Computed values

Within r²SCAN, Te (space group Pm-3m) is found to have a volume per atom of 32 Å³ per atom. As measured, Te (P3121) has a volume of 33.99 Å³/atom (diffraction).

Within PET-OMat-S (machine-learned potential), Ni5 Pt3 Rh6 (space group Amm2) is found to have an E_f of 0.0 eV atom⁻¹.

Hf2TiSiGe (space group Cm) was studied in LAK (remark: doubtful: it includes the strain energy of another functional's geometry), where its E_f equals -0.6 eV atom⁻¹.

Within SevenNet-l3i5 (machine-learned potential), Cl2 Cs2 I2 Sn1 (space group I4/mmm) is found to have a volume per atom of 45 Å³ per atom.